Crystal & Space group & System & Method & Remark & Highest phonon wavenumber at q = 0 (without LO–TO splitting) [cm^-1] & experimental value \\
\hline
tetragonal NbRu2Al & P4/mmm, no. 123 & - & SevenNet-l3i5 (machine-learned potential) & without LO-TO splitting & 344 & - \\
wurtzite AlN & P63mc & +2% biaxial strain in the (0001) plane & r2SCAN+D4 & without LO-TO splitting & 731 & AlN (F-43m): highest zone-centre phonon = 646 cm⁻¹ (film, infrared spectroscopic ellipsometry) \\
GeSSe & P3m1 & - & PBE+D3(BJ) & without LO-TO splitting & 353 & - \\
monoclinic ordered Si0.5Ge0.125Sn0.375 & Cm, no. 8 & - & DFT-LDA & without LO-TO splitting & 419 & - \\
ordered Sn0.5Ge0.5Te & - & sheet, under an in-plane biaxial strain of +2% & PET-MAD-S 1.6 (machine-learned potential) & doubtful: it relaxed to a cell whose proportions differ from the given one's by over 8%; without LO-TO splitting & 188 & - \\
cubic PbHF & F-43m, no. 216 & - & DFT (PBE) & doubtful; without LO-TO splitting & 603 & - \\
CuAu-ordered Al0.5In0.5As & - & - & PET-OMAD-S (machine-learned potential) & without LO-TO splitting & 339 & - \\
cubic ordered Mg2Ge0.5Si0.5O4 & F-43m, no. 216 & - & rigid-ion Morse (force field) & without LO-TO splitting & 895 & - \\
orthorhombic CuNiCl4 & Cmmm, no. 65 & - & DFT (PBE) & without LO-TO splitting & 278 & - \\
cubic dimagnesium germanide & - & - & PET-OMat-S (machine-learned potential) & without LO-TO splitting & 249 & - \\
hexagonal disodium peroxide & P-62m, no. 189 & - & DFT (PBEsol) & without LO-TO splitting & 869 & highest zone-centre phonon = 793 cm⁻¹ (powder, Raman spectroscopy) \\
hcp Ru & P63/mmc & +0.5% biaxial strain in the (0001) plane & GFN1-xTB (tight binding) & without LO-TO splitting & 201 & - \\
rock-salt strontium monosulfide & - & under uniaxial strain of +1% in the [001] direction & DFT (PBEsol) & without LO-TO splitting & 184 & unstrained SrS (Fm-3m): zone-centre TO phonon = 185 cm⁻¹ \\
4H-germanium carbide & - & (0001)-plane biaxial strain: -1% & GFN1-xTB (tight binding) & without LO-TO splitting & 691 & - \\
orthorhombic IrCu & Cmmm, no. 65 & - & MACE-MPA-0 (machine-learned potential) & without LO-TO splitting & 211 & - \\
tetragonal ordered Ga0.25Al0.75N & P-4m2, no. 115 & (110)-plane biaxial strain: -2.4% & DFT (r2SCAN) & without LO-TO splitting & 852 & - \\
trigonal ordered CuIn0.5Ga0.5O2 & P-3m1, no. 164 & - & MACE-MPA-0 (machine-learned potential) & without LO-TO splitting & 658 & - \\
tetragonal ordered CsBaCl1.5Br1.5 & P-4m2, no. 115 & - & MACE-MPA-0 (machine-learned potential) & without LO-TO splitting & 211 & - \\
platinum disulphide & - & sheet & DFT (PBEsol) & without LO-TO splitting & 335 & - \\
MnPtIn & P63/mmc & - & PET-OMat-S (machine-learned potential) & without LO-TO splitting & 195 & - \\
cubic strontium monoselenide & Fm-3m, no. 225 & at the lattice parameters of CaSe & DFT (r2SCAN) & without LO-TO splitting & 185 & unstrained SrSe (Fm-3m): zone-centre TO phonon = 141 cm⁻¹ \\
hexagonal tantalum(III) nitride & P63/mmc, no. 194 & - & DFT (r2SCAN) & without LO-TO splitting & 680 & - \\
K2SnGeCl6 & P4/mmm & - & PET-MAD-S 1.6 (machine-learned potential) & without LO-TO splitting & 245 & - \\
trigonal Co5AgNi4 & P3m1, no. 156 & - & PET-OMat-S (machine-learned potential) & without LO-TO splitting & 288 & - \\